Computed values

With HSE06, we obtain for ordered Sc0.25In0.5Ga0.25N in #156 a computed band gap Eg of 1.81 eV. With PBE+rVV10L, we obtain for intermetallic La2ScHf in #25 a computed band gap Eg of 0.00 eV. Calculations on 3R-MoS2 in #160 (-0.75% biaxial strain in the (0001) plane) with GW (G₀W₀@PBE) yield a computed band gap Eg of 1.16 eV. Calculations on the potassium aluminum telluride KAlTe2 in #140 (+2% biaxial strain in the (001) plane) with PBE+D3(BJ) yield a computed band gap Eg of 1.71 eV. Calculations on the titanium ruthenium aluminum carbide Ti5RuAlC3 in #160 (+3% uniaxial strain along [0001], other dimensions held) with LDA yield a computed band gap Eg of 0.00 eV. With GW (G₀W₀@PBE), we obtain for Si2N2O in #36 (-2% biaxial strain in the (001) plane) a computed band gap Eg of 7.45 eV. With PBE, we obtain for the cesium lithium chromium oxide CsLiCrO4 in #216 (+3% biaxial strain in the (111) plane, other dimensions held) a computed band gap Eg of 2.83 eV. Calculations on ordered AlTa0.5Nb0.5N2O in #1 (+1% biaxial strain in the (001) plane) with PBE yield a computed band gap Eg of 2.80 eV. With LDA, we obtain for ordered Sn0.5Ge0.5Se0.25Te0.75 in #6 a computed band gap Eg of 0.17 eV. Calculations on Sr4AlSbO8 in #12 with vdW-DF-cx yield a computed band gap Eg of 2.32 eV. Calculations on intermetallic BaSrBi in #139 (-2% biaxial strain in the (001) plane) with PBEsol yield a computed band gap Eg of 0.00 eV. Calculations on Hf3Co3Ge2Si in #174 with RPBE yield a computed band gap Eg of 0.00 eV. With AM05, we obtain for Ag6CSe in #187 a computed band gap Eg of 0.00 eV. Calculations on CsPbI2Br in Pmmm (started as P21/m) with revPBE yield a computed band gap Eg of 2.28 eV. With GW (G₀W₀@LDA), we obtain for ordered Hf0.5Zr0.5O2 in #65 a computed band gap Eg of 5.44 eV. With HSE06, we obtain for Na4FeO3 in Cc a computed band gap Eg of 1.90 eV. Calculations on ordered PbS0.75Te0.25 in #9 (P1 order with 42% unlike pairs) with rSCAN yield a computed band gap Eg of 0.82 eV. With PBE, we obtain for the nickel lead phosphide NiPb3P4 in #121 a computed band gap Eg of 0.00 eV. With PBEsol+D3(BJ), we obtain for Mg3CTe in #221 (+1.6% biaxial strain in the (001) plane, other dimensions held) a computed band gap Eg of 0.70 eV. With r2SCAN+D3(BJ)-ATM, we obtain for WMoS2Se2 in P-6m2 (-0.75% uniaxial strain along [1-100]) a computed band gap Eg of 0.98 eV. Measurements on WMoS2Se2 (alloy, P63/mmc) find an optical gap of 1.74 eV (nanostructure, UV-Vis absorbance). With PBEsol, we obtain for InGaNSb in R3m (-2.4% uniaxial strain along [0001], other dimensions held) a computed band gap Eg of 0.00 eV. With r2SCAN+SOC, we obtain for Li2BiNbO6 in P4/m a computed band gap Eg of 0.34 eV. Calculations on ordered PbS0.5Se0.5 in #166 (at 2 GPa) with PBEsol (remark: doubtful: the gap is so narrow that the bands may be crossed or inverted) yield a computed band gap Eg of 0.05 eV. Measurements on PbS0.5Se0.5 (alloy, Fm-3m) at ambient pressure find a band gap of 0.33 eV (300 K). Calculations on the vanadium tantalum carbide VTaC2 in #174 (+2.4% biaxial strain in the (11-20) plane) with PBE yield a computed band gap Eg of 0.00 eV. With r2SCAN+D3(BJ), we obtain for CuPt-ordered GaP0.5As0.5 (+1.5% biaxial strain in the (11-20) plane) a computed band gap Eg of 1.27 eV. As measured, unstrained GaP0.5As0.5 (alloy, F-43m) has a band gap of 2.05 eV. Calculations on Sn4Ge3C in #215 (at 4.5 GPa) with PBEsol+D3(BJ) yield a computed band gap Eg of 0.00 eV. With PBE0, we obtain for ordered Sc0.75In0.25N in #215 a computed band gap Eg of 3.98 eV. Calculations on low cristobalite (SiO2) with HSE06@PBE yield a computed band gap Eg of 7.33 eV. As measured, SiO2 (amorphous, fused silica) has a band gap of 9.0 eV (298 K). Calculations on Nb2Cr2CN in #99 (-4.5% uniaxial strain along [100], other dimensions held) with SCAN yield a computed band gap Eg of 0.00 eV. Calculations on ordered InAs0.5Sb0.5 in #166 with revPBE+D3(BJ) yield a computed band gap Eg of 0.00 eV. Experiment gives InAs0.5Sb0.5 (alloy, zinc blende, F-43m) a band gap of 0.11 eV (film, 5 K, magneto-infrared transmission). Calculations on intermetallic TiTaW2 in #164 (+1% uniaxial strain along [11-20]) with PBEsol yield a computed band gap Eg of 0.00 eV. Calculations on tetragonal PbTiO3 in P4mm (-3.6% biaxial strain in the (110) plane) with GW (G₀W₀@PBE) yield a computed band gap Eg of 3.20 eV.